Simulation summary

Calculations on BaBiO3 in R3 with r2SCAN yield an average volume per atom of 18.2 Å³/atom. Experiment gives BaBiO3 (C2/m) a volume of 16.42 Å³/atom (diffraction). Calculations on Hf3TiCN3 in P4/mmm with HSE06 yield an average volume per atom of 11.3 Å³/atom. Calculations on rocksalt GaN in Fm-3m with GFN1-xTB (tight binding) yield an average volume per atom of 11.0 Å³/atom. In the lab, GaN (P63mc) shows a volume of 11.52 Å³/atom (diffraction). With r2SCAN, we obtain for CsLiZnTe2 in I-4m2 an average volume per atom of 31.7 Å³/atom. With r2SCAN+D3(BJ), we obtain for AsOF in Cc an average volume per atom of 16.2 Å³/atom. Calculations on KSnO3 in P4mm with SevenNet-0 (machine-learned potential) yield an average volume per atom of 17.5 Å³/atom. With Tersoff (force field), we obtain for SiGe in P-3m1 an average volume per atom of 21.3 Å³/atom. With r2SCAN, we obtain for Ag5InO4 in P2/m an average volume per atom of 13.9 Å³/atom. With HSE06, we obtain for gupeiite (Fe3Si) (remark: doubtful) an average volume per atom of 11.9 Å³/atom. Experimentally, it has a volume of 11.24 Å³/atom (diffraction). Calculations on orthorhombic MgGeN2 with r2SCAN yield an average volume per atom of 11.7 Å³/atom. With vdW-DF-C09, we obtain for YAuZn2Ge in I4mm an average volume per atom of 18.4 Å³/atom. With WC, we obtain for rhombohedral perovskite CsGeCl3 an average volume per atom of 28.8 Å³/atom. Calculations on TeSe2 in C2 (at 8 GPa) with rev-vdW-DF2 yield an average volume per atom of 23.4 Å³/atom. With B3LYP, we obtain for KNaMg2Sn4O10F2 in C2/m an average volume per atom of 16.4 Å³/atom. Calculations on Ir2GeSb in Pmc21 with SOGGA11 yield an average volume per atom of 17.6 Å³/atom. With MS2, we obtain for KLaSe2 in R-3m an average volume per atom of 32.1 Å³/atom. With PET-OMAD-S (machine-learned potential), we obtain for In in I4/mmm (remark: doubtful) an average volume per atom of 25.6 Å³/atom. In the lab, In (I4/mmm) shows a volume of 26.02 Å³/atom (diffraction). Calculations on InGaAl2Sb4 in Cm with r2SCAN+D3(BJ)-ATM yield an average volume per atom of 30.3 Å³/atom. Calculations on MgZrO3 in R32 with PET-OMAD-S (machine-learned potential) yield an average volume per atom of 12.3 Å³/atom. With PBEsol, we obtain for Ag5Pd in R32 an average volume per atom of 16.3 Å³/atom. Calculations on La2AuSi in Pmmm with r2SCAN yield an average volume per atom of 26.1 Å³/atom. Calculations on GdYIr3Ga in R3m (at 4 GPa) with PET-OMat-S (machine-learned potential) yield an average volume per atom of 17.8 Å³/atom. With HSE06, we obtain for tetragonal LaVO4 (at 4.5 GPa) an average volume per atom of 14.6 Å³/atom. In experiments on LaVO4 (P21/c) at ambient pressure, the volume is 13.90 Å³/atom (293 K, diffraction). With PBEsol, we obtain for TaNb2HfN4 in Pmm2 an average volume per atom of 10.9 Å³/atom. Calculations on BaSr5Si2O10 in Fmm2 with rigid-ion Morse (force field) yield an average volume per atom of 15.4 Å³/atom. With MACE-MPA-0 (machine-learned potential), we obtain for Rb2TeBr3Cl3 in Cm an average volume per atom of 36.3 Å³/atom. Calculations on Cu5Ge in R32 with r2SCAN+SOC yield an average volume per atom of 12.0 Å³/atom. Calculations on Tl2SnPbBr6 in R3 with r2SCAN yield an average volume per atom of 38.1 Å³/atom. With PBEsol, we obtain for La3P2Se in C2/m an average volume per atom of 26.9 Å³/atom. Calculations on Cs2HgGeSe4 in I-42m (-2.4% uniaxial strain along [110]) with PBEsol yield an average volume per atom of 31.4 Å³/atom. Calculations on MoZr2Se3Te3 in Cm with r2SCAN+rVV10 (remark: not the ground state) yield an average volume per atom of 27.3 Å³/atom. With HSE06, we obtain for CsCo2P2 in I4/mmm (+0.8% uniaxial strain along [001]) an average volume per atom of 19.3 Å³/atom.